InGaAl2O6 (space group Cm, #8) was studied in PBEsol+D3(BJ), where its calculated E_gap equals 2.13 eV. Within PBE+D3(BJ), Hf3S3TeSe2 (space group C2/m, #12) is found to have a calculated E_gap of 0.00 eV. the SrMgSe2(110) surface (space group P4/mmm, #123) (5.9 Å film) was studied in GGA-PBEsol, where its calculated E_gap equals 1.45 eV. the Sr3As4(010) surface (space group Fdd2, #43) (8.9 Å film) was studied in GGA-PBEsol, where its calculated E_gap equals 0.65 eV. Ga2TeSe (space group R3m, #160) was studied in PBE+D4, where its calculated E_gap equals 0.34 eV. When GaTe0.5Se0.5 (alloy, monoclinic, C2/m) is measured, the band gap is 1.8 eV (nanostructure, photoluminescence). Within r²SCAN, the (100) surface of Sr2ZrTiO6 (space group I4/m) (5.6 Å film) is found to have a calculated E_gap of 4.05 eV. the HfSnO4(100) surface (space group Cmmm, #65) (13.4 Å film) was studied in GGA-PBEsol, where its calculated E_gap equals 1.49 eV. Sc5GaN6 (space group C2/m, #12) was studied in GGA-PBE, where its calculated E_gap equals 0.28 eV. the GaP(110) surface (11.7 Å film) was studied in PBE0@PBE, where its calculated E_gap equals 2.50 eV. In the lab, GaP (F-43m) shows a band gap of 2.25 eV (p-type). Within PBE0@PBE, a sheet of BiSbTe3 (space group C2/m) (1 layer) is found to have a calculated E_gap of 1.83 eV. Within RPBE, the Ag2CuSn(100) surface (space group Pmmn, #59) (9.4 Å film) is found to have a calculated E_gap of 0.00 eV. CsAg2Cl2I (space group P21/m, #11) was studied in GGA-PBEsol, where its calculated E_gap equals 2.20 eV.